At the r2SCAN meta-GGA level, famatinite-type In3GaAs4 shows a bulk modulus of 61 GPa.
At the HISS level, BaSrPdAg (space group F-43m) shows a bulk modulus of 30 GPa.
According to rVV10, Ge4F4I3Br (space group Cm, monoclinic) has a bulk modulus of 17 GPa.
According to PET-MAD-S 1.6 (machine-learned potential), CsRbLi2Se2 (space group P4mm, tetragonal) has a bulk modulus of 21 GPa.
Measurements on LaVO4 (P21/c) find a bulk modulus of 99 GPa (equation of state). According to PET-OMAD-S (machine-learned potential), LaVO4 (lanthanum vanadate) (space group I41/a, tetragonal) (relaxed from I41/a) has a bulk modulus of 121 GPa.
According to DFT (PBEsol), Cs3RbPb4Br12 (space group Pm) has a bulk modulus of 15 GPa.
According to DFT (PBEsol), InScY4Sb6 (space group Cm, monoclinic) has a bulk modulus of 46 GPa.
According to DFT (PBEsol), Ti4AuSnC2 (space group P-6m2, hexagonal) has a bulk modulus of 162 GPa.
At the PET-OMat-S (machine-learned potential) level, NbW4RuC6 (space group P-6m2) shows a bulk modulus of 342 GPa.
According to HSE12, Fr2RbBiH6 (space group Fm-3m, cubic) has a bulk modulus of 15 GPa.
According to PET-OMat-S (machine-learned potential), Y4S4TeSe (space group C2/m, monoclinic) has a bulk modulus of 46 GPa.
According to DFT (PBEsol), Sr2Cu (space group Fm-3m) has a bulk modulus of 20 GPa.
According to GAM, Au3ZnAl2 (space group P4/mmm, tetragonal) has a bulk modulus of 108 GPa.
According to DFT (PBEsol), CsRbHgO2 (space group I4mm) has a bulk modulus of 26 GPa.
At the MACE-MPA-0 (machine-learned potential) level, TiCo2Al2 (space group I4/mmm, tetragonal) (remark: doubtful: it relaxed to a cell whose proportions differ from the given one's by over 8%) shows a bulk modulus of 161 GPa.
At the MACE-MPA-0 (machine-learned potential) level, CaRh2C2 (space group Fddd, orthorhombic) shows a bulk modulus of 139 GPa.
According to DFT (PBEsol), Zr4PdAg (space group Cmmm, orthorhombic) has a bulk modulus of 124 GPa.
At the DFT (PBEsol) level, ZnYPd2 (space group P4/mmm, tetragonal) shows a bulk modulus of 120 GPa.
According to DFT (PBEsol), LuAsTe (space group P4/nmm, tetragonal) has a bulk modulus of 76 GPa.
At the SevenNet-0 (machine-learned potential) level, RbLiPdF6 (space group P312, trigonal) shows a bulk modulus of 25 GPa.
According to PET-OMAD-S (machine-learned potential), Hg3NI3 (space group Pm, monoclinic) has a bulk modulus of 26 GPa.
According to DFT (PBEsol), Ba2P (space group Fm-3m, cubic) has a bulk modulus of 33 GPa.
According to DFT (PBEsol), AgCuCdSnSeS3 (space group P1) has a bulk modulus of 65 GPa.
According to WC, LiMgHgSb (space group F-43m, cubic) has a bulk modulus of 48 GPa.
According to PET-OMAD-S (machine-learned potential), TlHfS2Cl (space group P21/m, monoclinic) has a bulk modulus of 29 GPa.
When MoB2 (R-3m) is measured, the bulk modulus is 314 GPa (powder, synchrotron XRD in diamond anvil cell to 24.1 GPa). At the DFT (PBEsol) level, MoB2 (molybdenum diboride) (space group Pmmn, orthorhombic) shows a bulk modulus of 299 GPa.
According to SevenNet-l3i5 (machine-learned potential), V3Cu (space group Cmmm, orthorhombic) has a bulk modulus of 152 GPa.
At the PET-OMAD-S (machine-learned potential) level, MgHg2Zn2Se5 (space group I-4m2, tetragonal) shows a bulk modulus of 54 GPa.
According to HSE06 hybrid DFT, HfAuAl (space group P63/mmc) has a bulk modulus of 143 GPa.
At the DFT (PBEsol) level, Ta4CuAgAl6 (space group C2/m, monoclinic) shows a bulk modulus of 154 GPa.
At the HSE06 hybrid DFT level, HfTiNbN3 (space group I4mm, tetragonal) shows a bulk modulus of 294 GPa.
At the DFT (PBEsol) level, Ba4Sr2ZrO8 (space group I4/mmm) shows a bulk modulus of 84 GPa.